Calculated properties

At the PBEsol level, PbHfSrBaO6 (space group P42/mmc) shows a formation energy of -2.6 eV atom⁻¹.
According to SCAN, NiPtTi2Si2 (space group P21/m) (remark: doubtful: it includes the strain energy of another functional's geometry) has a formation energy of -1.0 eV atom⁻¹.
According to WC, IrRu3 (space group Pmm2) (remark: doubtful: it includes the strain energy of another functional's geometry) has a formation energy of 0.0 eV atom⁻¹.
According to PBEsol, Nb4CN3 (space group Cmmm) has a formation energy of -1.1 eV atom⁻¹.
At the SCAN level, Sn2C3 (space group R3m) (remark: doubtful: it includes the strain energy of another functional's geometry) shows a formation energy of 1.4 eV atom⁻¹.
According to MACE-MPA-0 (machine-learned potential), a sheet of TaWTe4 has a formation energy of -0.2 eV atom⁻¹.
According to MACE-MPA-0+D3(BJ) (machine-learned potential), Sb2AlP2As (space group P3m1) (remark: doubtful: it relaxed to a cell whose proportions differ from the given one's by over 8%) has a formation energy of 0.1 eV atom⁻¹.
According to r2SCAN, MnBaSb2 (space group I4/mmm) (remark: doubtful: it includes the strain energy of another functional's geometry) has a formation energy of -0.8 eV atom⁻¹.
According to LAK, CuPt-ordered Ga2AsSb (space group R3m) (remark: doubtful: it includes the strain energy of another functional's geometry) has a formation energy of -0.3 eV atom⁻¹.
At the PBE level, PtCoMn (space group P3m1) shows a formation energy of 0.0 eV atom⁻¹.
Experimentally, Cu2ZnSnS4 (I-4) has a formation enthalpy of -467.6 kJ/mol, or -0.6058 eV/atom. According to SevenNet-0 (machine-learned potential), Cu2ZnSnS4 (space group I-4) has a formation energy of -0.5 eV atom⁻¹.
According to PBE, Co4ScSi (space group P-6m2) has a formation energy of -0.3 eV atom⁻¹.
When NbKO3 (orthorhombic perovskite, Amm2) is measured, the formation enthalpy is -1336 kJ/mol (powder, 298 K, oxide melt solution calorimetry with thermochemical cycle). According to PBEsol, NbKO3 (space group R-3) has a formation energy of -2.6 eV atom⁻¹.
According to rSCAN, VBiO4 (space group Cmmm) (remark: doubtful: it includes the strain energy of another functional's geometry) has a formation energy of -1.8 eV atom⁻¹.
At the r2SCAN level, YInSc2N4 (space group P2/m) (remark: doubtful: it includes the strain energy of another functional's geometry) shows a formation energy of -1.6 eV atom⁻¹.
According to PBEsol, ScGe2TaO6 (space group Pmm2) has a formation energy of -2.3 eV atom⁻¹.
At the MACE-MPA-0 (machine-learned potential) level, Zn3Sn2O5 (space group R3m) shows a formation energy of -1.3 eV atom⁻¹.
At the MACE-MPA-0 (machine-learned potential) level, TaFeS4 (space group Cmmm) shows a formation energy of -0.6 eV atom⁻¹.
In experiments on SiO2 (alpha, P3121), the formation enthalpy is -910.94 kJ/mol (298 K). At the PBE level, SiO2 (space group P6222) shows a formation energy of -2.8 eV atom⁻¹.
At the PBE level, BiNaS2 (space group I41/amd) shows a formation energy of -0.7 eV atom⁻¹.
According to PBEsol, Fe2Sn (space group Cmmm) has a formation energy of 0.3 eV atom⁻¹.
At the PBEsol level, HfGe3O8 (space group C2/m) shows a formation energy of -2.2 eV atom⁻¹.
At the MACE-MPA-0 (machine-learned potential) level, AlAg6Sb (space group Pmm2) shows a formation energy of 0.0 eV atom⁻¹.
At the PBE+D3(BJ) level, AuBiCl4 (space group Cmmm) shows a formation energy of -0.7 eV atom⁻¹.
At the PBE+D3(BJ) level, cubic perovskite MgAgF3 shows a formation energy of -2.5 eV atom⁻¹.
At the PBE level, ordered In0.2Ga0.8Sb (space group R3m) shows a formation energy of -0.1 eV atom⁻¹.
According to PET-OMat-S (machine-learned potential), InKSe2 (space group I-42d) has a formation energy of -0.9 eV atom⁻¹.
According to r2SCAN, GaFeLa2O6 (space group P4/mmm) (remark: doubtful: it includes the strain energy of another functional's geometry) has a formation energy of -2.8 eV atom⁻¹.
According to vdW-DF, ordered Ca0.5Sr0.5SnSe3 (space group Fm-3m) (remark: doubtful: it includes the strain energy of another functional's geometry) has a formation energy of -0.6 eV atom⁻¹.
According to SevenNet-l3i5+D3(BJ) (machine-learned potential), Y2GeSiO7 (space group Cm) has a formation energy of -3.0 eV atom⁻¹.
According to PET-MAD-S 1.6 (machine-learned potential), Mg3GaAs (space group Pm-3m) has a formation energy of 0.0 eV atom⁻¹.
At the PBEsol level, MoTa3O6 (space group R3) shows a formation energy of -2.1 eV atom⁻¹.